Calculated properties

[r2SCAN] InO₃Y (No. 194): computed band gap = 2.6 eV; vs experiment: InO3Y (P63cm): band gap = 3.8 eV (powder, diffuse reflectance edge)
[r2SCAN+U] Bi2MgMnO6 (R3): computed band gap = 2.0 eV
[r2SCAN] Nb₂O₈ZnZr (No. 3): computed band gap = 3.8 eV
[r2SCAN] LiBeP (P4/nmm): computed band gap = 1.5 eV